Formula & Symmetry & Case & Functional & Remark & Result & experiment \\
\hline
FeMn2CSn & #123 & - & r2SCAN meta-GGA & - & net spin moment 1.47 μ_B/atom & - \\
Ca2RuH6 & #225 & - & GW (G0W0 from PBE) & - & computed bandgap 3.86 eV & - \\
1T-HfSe2 & - & at p = 2 GPa & DFT-LDA & - & volume per atom 22.4 Å^3/atom & - \\
Mg3ZnGe2O8 & #166 & - & MACE-MPA-0 (machine-learned potential) & - & elastic stiffness coefficient c44 79.22 GPa; polycrystalline Poisson's ratio ν (Hill average) 0.272; polycrystalline P-wave velocity 7.671 km s⁻¹; polycrystalline transverse sound velocity 4.291 km s⁻¹; elastic Debye temperature θD 647.1 K & - \\
TaAl & #221 & - & DFT (PBEsol) & - & ρ 10.55 g/cc; mean nearest-neighbour distance 2.770 Å; unit-cell parameter a 3.198 Å; closest interatomic contact involving aluminum 2.770 Å & - \\
TaWS2Se2 & #156 & - & PBE+D3(BJ) & - & heat of formation -0.85 eV/atom & - \\
LiTl2InF6 & #225 & +2% [001] uniaxial strain, lateral dimensions fixed & DFT (PBE) & - & computed lowest direct band-gap energy E_dir 4.089 eV & - \\
B2NSb & #160 & - & DFT (PBE) & - & density of states within about 0.2 eV of the Fermi energy 0.204 states/eV per atom; mean Fermi velocity ⟨vF⟩ 4.229 10⁵ m/s & - \\
Pb3C5 & #156 & - & DFT (PBEsol) & - & ρ 9.493 g/cc; mean nearest-neighbour distance 1.964 Å; unit-cell parameter a 2.865 Å; unit-cell parameter c 16.78 Å; mean first-shell distance at the C site 1.804 Å & - \\
GeSiO3 & #38 & - & DFT (PBE) & doubtful & hole effective mass mh* harmonically averaged over directions 1.364 m_e & - \\
AlTaSe2Te2 & - & sheet, uniaxial Δa/a0 = -3%, with a the shortest lattice vector & DFT (PBEsol) & doubtful & energy difference ΔE with respect to the unstrained lattice 6.129 meV per atom & - \\
Rb2Sn2O3 & #166 & ε_biax = -0.5% in the (0001) plane & GLLB-SC & - & computed bandgap 2.64 eV & - \\
β-Li3PO4 & - & ε_biax = +0.75% in the (100) plane & DFT (PBE) & - & volume per atom 10.0 Å^3/atom & unstrained Li3PO4 (Pmn21): volume = 9.72 Å³/atom (diffraction) \\
InAlO3 & #194 & - & GW (G0W0 from PBE) & - & computed bandgap 3.79 eV & - \\
NaMgAs & #129 & -1.5% [100] uniaxial strain, lateral dimensions fixed & r2SCAN meta-GGA & without LO-TO splitting & highest Γ-point phonon frequency 320 cm⁻¹ & - \\
cubic perovskite GeTiO3 & - & - & DFT (PBEsol) & without LO-TO splitting & highest Γ-point phonon frequency 574 cm⁻¹ & - \\